First-principles data

According to DFT-r2SCAN, elpasolite Na$_2$LiAlH$_6$ has an average Bader volume per Na atom of 9.0 Å3, an average Bader volume per Li atom of 3.4 Å3, an average Bader volume per Al atom of 4.4 Å3 and an average Bader volume per H atom of 11.8 Å3.

According to DFT-r2SCAN, the erbium platinum silicide ErPtSi (Pnma) has a bare Drude plasma energy of 4.25 eV, a minimum unscreened ħω_p over polarizations of 3.51 eV, a position of the lowest plasmon resonance of 16.96 eV, an absorptance averaged over the solar spectrum in the opaque limit of 48 %, a fraction of daylight transmitted by a 10-nm-thick film of 34 % and a hyperbolic spectral bandwidth Δ(ħω) of 0.00 eV.

At the r2SCAN+rVV10 level, tin monosulfide (Fddd) shows a m$_e$* along c of 0.19 m₀, an a-axis electron effective mass of 0.51 m₀ and a m$_e$* along b of 0.69 m₀. Experiment gives SnS (Pnma) an electron mass of 0.45 m_e (density-of-states, approximate). Experiment gives SnS (orthorhombic, Pnma) an electron mass of 0.45 m_e (density-of-states).

At the DFT-r2SCAN level, ScZrPd$_2$Sn$_2$ intermetallic (R3m) shows a mean imaginary part of the interband dielectric function from 800 to 2500 nm of 8.5.

At the DFT-r2SCAN level, the yttrium gallium sulfide Y$_3$GaS$_6$ (Cmc2$_1$) shows an electric field gradient (EFG) V$_{zz}$ at gallium nuclei of -2.59 ×10²¹ V/m², an EFG asymmetry (Ga) of 0.88, a magnitude of e²qQ/h at the Ga site of 10.7 MHz and a highest Ga NQR frequency of 6.02 MHz.

At the DFT-r2SCAN level, Mg$_5$ZrRh$_6$ intermetallic (Cmmm) shows a volume-normalised absorption cross-section of a small spherical particle in water over 400–700 nm of 19 μm²/μm³ and a volume-normalised absorption cross-section of a small spherical particle in water over 700–1350 nm of 6.6 μm²/μm³.

At the DFT-r2SCAN level, the vanadium aluminum germanide VAlGe (P4/nmm) shows an average Bader volume per V atom of 11.7 Å3, an average Bader volume per Al atom of 9.4 Å3 and an average Bader volume per Ge atom of 25.0 Å3.

According to DFT-HSE06, the francium lithium sulfide FrLiS (P4/nmm) has a calculated smallest direct gap of 3.26 eV, a calculated energy gap including spin-orbit interaction of 3.16 eV and a calculated minimum vertical band gap in the presence of SOC of 3.16 eV.

At the r2SCAN+rVV10 level, BPN$_3$H$_9$ (P2$_1$/c) shows a volume per atom of 8.8 A^3/atom. In the lab, it shows a volume of 9.78 Å³/atom (diffraction).

According to DFT-r2SCAN, Ti$_2$FeCo$_3$ intermetallic (R$\bar{3}$m) has a 3d-projected electron count per Ti site in the occupied bands of 2.9, an occupied Ti 3d band center relative to the Fermi level of -2.15 eV, a 3d-projected electron count per Fe site in the occupied bands of 6.7, an occupied Fe 3d band center relative to the Fermi level of -3.09 eV, a 3d-projected electron count per Co site in the occupied bands of 7.8 and an occupied Co 3d band center relative to the Fermi level of -2.81 eV.

At the DFT-r2SCAN level, the strontium rhodium boride SrRh$_2$B$_2$ (I4/mmm) shows an electric field gradient (EFG) V$_{zz}$ at strontium nuclei of -9.08 ×10²¹ V/m², an EFG asymmetry (Sr) of 0.00, a magnitude of e²qQ/h at the Sr site of 67.0 MHz, a highest Sr NQR frequency of 11.2 MHz, an electric field gradient (EFG) V$_{zz}$ at rhodium nuclei of 9.55 ×10²¹ V/m² and an EFG asymmetry (Rh) of 0.00.

According to r2SCAN+U, the magnesium iron rhodium oxide MgFeRhO$_4$ (P4$_1$22) has a conduction-band effective mass of 3.90 m₀.

According to r2SCAN shifted to the HSE06 gap, calcium oxyapatite (Ca$_{10}$O(PO$_4$)$_6$) has a refractive index in the long-wavelength limit of 1.67, an ε$_{inf}$ of 2.78, an index of refraction n for 589 nm light of 1.68, a birefringence in the long-wavelength limit of 0.004, a Δn at 589 nm of 0.007 and an Abbe's number of 59. When Ca10O(PO4)6 (voelckerite (apatite group)) is measured, the refractive index is 1.633 (at 589 nm).

At the r2SCAN+rVV10 level, ordered SnTe$_{0.5}$S$_{0.5}$ (Pmc2$_1$) shows an elastic stiffness constant C$_{11}$ of 71.8 GPa, an elastic stiffness constant C$_{12}$ of 29.2 GPa, an elastic stiffness constant C$_{13}$ of 12.2 GPa, an elastic stiffness constant C$_{22}$ of 34.5 GPa, an elastic stiffness constant C$_{23}$ of 14.6 GPa and an elastic stiffness constant C$_{33}$ of 57.9 GPa.

At the DFT-r2SCAN level, the Mössbauer signal from 99Ru nuclei in LaTa$_2$Ru$_3$ intermetallic (P4/mmm) shows an average Mössbauer isomer shift (IS) referenced to ruthenium metal of -0.02 mm/s.

At the DFT-r2SCAN level, Th2Ta6O19 (P63/mcm) shows a basal-plane hole effective mass of 3.2 m₀ and a hole effective mass along the c axis of 24 m₀.

According to r2SCAN+rVV10, Fr2AuBr7 (I4/mmm) has a conduction-band effective mass of 0.38 m₀.

According to DFT-r2SCAN, the europium palladium silicide EuPd$_2$Si$_2$ (I4/mmm) has a 5d-projected local density of states at the Fermi level per eV per europium atom of 0.60, a 4f-projected local density of states at the Fermi level per eV per europium atom of 1.29, a 4d-projected local density of states at the Fermi level per eV per palladium atom of 0.37 and a 3p-projected local density of states at the Fermi level per eV per silicon atom of 0.48.

According to DFT-r2SCAN, the calcium ruthenium carbide CaRu$_2$C$_2$ (I4/mmm) has a volume per atom of 14.2 A^3/atom.

According to DFT-r2SCAN, the scandium magnesium carbide Sc$_2$MgC (P6$_3$/mmc) has a shear modulus G of 35.9 GPa, a Young's modulus of elasticity of 91.4 GPa, a lateral contraction ratio ν of 0.27, a density ρ of 2.70 g/cm^3, a bulk modulus under hydrostatic loading of 66.4 GPa and a universal anisotropic index of 2.3.

According to DFT-r2SCAN, Ag$_2$Au$_8$Al$_3$ intermetallic (Cmmm) has an ε$_1$ at 633 nm of -18 and an optical dielectric constant (imaginary part, 633 nm) of 10.

At the DFT-r2SCAN level, the Mössbauer signal from 193Ir nuclei in Ni$_9$IrGa$_2$ intermetallic (P4/mmm) shows a δ(Ir) relative to metallic Ir of 0.92 mm/s.

According to r2SCAN+rVV10, AcCr4Se8 (R-3m) has a plasma frequency of 1.13 eV, an rms Fermi velocity ⟨v_F²⟩^(1/2) of 2.00 ×10⁵ m/s, a resistivity–mean free path product (ρλ) of 82.2 ×10⁻¹⁶ Ω m², a minimum plasma frequency of 0.37 eV, a maximum plasma frequency of 1.36 eV and a best-axis ρλ of 56.9 ×10⁻¹⁶ Ω m².

At the DFT-r2SCAN level, LuRe$_2$ intermetallic (P6$_3$/mmc) shows an E$_{form}$ of -0.34 eV atom⁻¹.